Computed values

Compound & Symmetry & System & Theory & Remark & Result & expt. \\
\hline
LaLuNb₂O₈ & P2 & Cl_O (site 1 of 4), 1 in 16 & r²SCAN+D3(BJ) & doubtful: the cells may differ in a second way, such as a distortion that only some of them made, so their differences needn't come from the stated change & calculated widest band gap in the vicinity of the Fermi level 3.138 eV; calculated energy of the lowest unoccupied state relative to the highest occupied state 0.545 eV & - \\
Ba₄Br₆O & P6₃mc & Y_Ba (10-fold site), 1 in 16 & HSE06 & - & calculated widest band gap in the vicinity of the Fermi level 4.458 eV; calculated energy of the lowest unoccupied state relative to the highest occupied state 0.744 eV; net spin magnetisation per cell 1 μB & - \\
AsH₂MnO₅ & C2/c & neutral V_Mn, 36-atom cell & HSE06 & not the ground state & calculated widest band gap in the vicinity of the Fermi level 1.365 eV; calculated energy of the lowest unoccupied state relative to the highest occupied state 1.365 eV; net spin magnetisation per cell 9 μB; maximum spin magnetic moment on a single atom 2.752 μB & - \\
orthorhombic indium monosulfide & - & Be_S, 1 in 16 & DSH & doubtful & calculated widest band gap in the vicinity of the Fermi level 1.349 eV; calculated energy of the lowest unoccupied state relative to the highest occupied state 1.349 eV & undoped InS (orthorhombic, Pnnm): band gap = 2.07 eV (4.2 K) \\
Al₃Ga₂InP₆ & P1 & - & HSE06 & - & calculated widest band gap in the vicinity of the Fermi level 2.280 eV; calculated energy of the lowest unoccupied state relative to the highest occupied state 2.280 eV & - \\
cesium tetrabromogallate (CsGaBr₄) & Pnma & neutral V_Ga, 24-atom cell & DD-RSH-CAM & doubtful & calculated widest band gap in the vicinity of the Fermi level 3.685 eV & - \\
hexagonal gadolinium oxide & P3̄m1 & Hf_Gd, 1 in 12 & PBEsol & - & calculated widest band gap in the vicinity of the Fermi level 3.195 eV; calculated energy of the lowest unoccupied state relative to the highest occupied state 0.000 eV & undoped Gd2O3 (Ia-3): band gap = 5.6 eV \\
orthorhombic strontium zirconate & Pnma & C_O (site 1 of 2), 1 in 24 & r2SCAN & - & calculated widest band gap in the vicinity of the Fermi level 1.226 eV; calculated energy of the lowest unoccupied state relative to the highest occupied state 1.226 eV & - \\
ordered CdSe₀.₂₅Te₀.₇₅ & Pm & - & r²SCAN-L & - & calculated widest band gap in the vicinity of the Fermi level 0.736 eV; calculated energy of the lowest unoccupied state relative to the highest occupied state 0.736 eV & - \\
AlGa₃N₃P & R3m & C_N, 1 in 12 & HSE06 & doubtful & calculated widest band gap in the vicinity of the Fermi level 0.729 eV & - \\
Cs2Sb & Pnma & - & revPBE0 & - & calculated widest band gap in the vicinity of the Fermi level 1.538 eV; calculated energy of the lowest unoccupied state relative to the highest occupied state 1.538 eV & - \\
Ca4PdN2 & Cmcm & - & HSE06 & doubtful & calculated widest band gap in the vicinity of the Fermi level 0.828 eV; calculated energy of the lowest unoccupied state relative to the highest occupied state 0.828 eV & - \\
Cd₃Hg₃Se₈Zn₂ & Cmm2 & neutral V_Se (next to 3 Hg and 1 Zn), 32-atom cell & HISS+SOC & - & calculated widest band gap in the vicinity of the Fermi level 1.452 eV; calculated energy of the lowest unoccupied state relative to the highest occupied state 1.452 eV & - \\
silver aluminum selenide (AgAlSe₂) & R3̄m & neutral V_Se, 28-atom cell & LDA & - & calculated widest band gap in the vicinity of the Fermi level 0.420 eV; calculated energy of the lowest unoccupied state relative to the highest occupied state 0.420 eV & undoped AgAlSe2 (I-42d): band gap = 2.5 eV \\
CsYIn2Br6 & R3 & I substituting for Br (site 1 of 2), 1 in 18 & HSE06 & - & calculated widest band gap in the vicinity of the Fermi level 3.477 eV; calculated energy of the lowest unoccupied state relative to the highest occupied state 3.477 eV & - \\
KZnP & P63/mmc & - & RS-DDH & - & calculated widest band gap in the vicinity of the Fermi level 1.790 eV; calculated energy of the lowest unoccupied state relative to the highest occupied state 1.790 eV & - \\
ordered PbS₀.₂₅Se₀.₇₅ & P2₁/m & neutral V_Se (site 3 of 3), 32-atom cell & r2SCAN & - & calculated widest band gap in the vicinity of the Fermi level 0.348 eV; calculated energy of the lowest unoccupied state relative to the highest occupied state 0.348 eV & - \\
Ca₅MnSe₆ & C2/m & Sb_Se (site 2 of 2), 1 in 18 & HSE06 & - & calculated widest band gap in the vicinity of the Fermi level 1.249 eV; net spin magnetisation per cell 14 μB; maximum spin magnetic moment on a single atom 4.565 μB & - \\
Sn2Ge3S2Se3 & Cm & neutral Ge vacancy (next to 2 S and 4 Se), 30-atom cell & HSE06 & - & calculated widest band gap in the vicinity of the Fermi level 0.277 eV; calculated energy of the lowest unoccupied state relative to the highest occupied state 0.000 eV & - \\
ordered Rb₀.₆Li₀.₄I & Immm & - & r²SCAN+D3(BJ)-ATM & - & calculated widest band gap in the vicinity of the Fermi level 4.151 eV; calculated energy of the lowest unoccupied state relative to the highest occupied state 4.151 eV & - \\
triclinic CaGe₂O₅ & - & Ag_Ge (site 3 of 3), 1 in 8 & LDA & doubtful & calculated widest band gap in the vicinity of the Fermi level 0.990 eV & - \\
Ba₆Mn₆SSe₁₇Zn₆ & Cm & - & r2SCAN & not the ground state & calculated widest band gap in the vicinity of the Fermi level 1.321 eV; calculated energy of the lowest unoccupied state relative to the highest occupied state 1.321 eV & - \\
InAl3As2Sb2 & R3m & - & HSE06 & - & calculated widest band gap in the vicinity of the Fermi level 1.085 eV; calculated energy of the lowest unoccupied state relative to the highest occupied state 1.085 eV & - \\
PtS₃SeSn & C2/m & neutral Pt_Sn (next to 4 S and 2 Se), 48-atom cell & GW (G₀W₀@PBEsol) & - & calculated widest band gap in the vicinity of the Fermi level 1.430 eV; calculated energy of the lowest unoccupied state relative to the highest occupied state 1.430 eV & - \\
O₅SnW & C2 & Bi_Sn, 1 in 4 & DD-PBE0 & doubtful: a hybrid seldom loses a moment, so this one has probably kept a false state from its start & calculated widest band gap in the vicinity of the Fermi level 1.302 eV; calculated energy of the lowest unoccupied state relative to the highest occupied state 0.000 eV; net spin magnetisation per cell 0.000 μB; maximum spin magnetic moment on a single atom 0.000 μB & - \\
AlN₇Sc₅Y & Cm & - & r²SCAN+rVV10 & - & calculated widest band gap in the vicinity of the Fermi level 0.551 eV; calculated energy of the lowest unoccupied state relative to the highest occupied state 0.551 eV & - \\
Ge₂N₈Si₃Sn & Pm & In_Ge (site 1 of 2), 1 in 4 & optB88-vdW & doubtful: the moment doesn't fit the electron count, so bands are partly filled on this k-mesh & calculated widest band gap in the vicinity of the Fermi level 2.224 eV; calculated energy of the lowest unoccupied state relative to the highest occupied state 0.000 eV & - \\
InGa6As3Sb4 & Imm2 & - & HSE06 & - & calculated widest band gap in the vicinity of the Fermi level 0.520 eV; calculated energy of the lowest unoccupied state relative to the highest occupied state 0.520 eV & - \\
Br₄GeSr & C2 & - & sX-LDA & - & calculated widest band gap in the vicinity of the Fermi level 3.507 eV; calculated energy of the lowest unoccupied state relative to the highest occupied state 3.507 eV & - \\
silver tetraiodozincate (Ag₂ZnI₄) & Pmn2₁ & Hg_Zn, 1 in 4 & PBEsol & - & calculated widest band gap in the vicinity of the Fermi level 1.602 eV; calculated energy of the lowest unoccupied state relative to the highest occupied state 1.602 eV & - \\
ordered ZnS₀.₅Te₀.₅ & P3m1 & Sb_Zn (site 1 of 8), 1 in 24 & r2SCAN & - & calculated widest band gap in the vicinity of the Fermi level 0.618 eV; calculated energy of the lowest unoccupied state relative to the highest occupied state 0.000 eV & undoped ZnS0.5Te0.5 (alloy): band gap = 2.36 eV \\
FeLa₂LiO₆ & R3̄ & Hf_La, 1 in 8 & HSE06 & not the ground state; doubtful & calculated widest band gap in the vicinity of the Fermi level 2.070 eV & - \\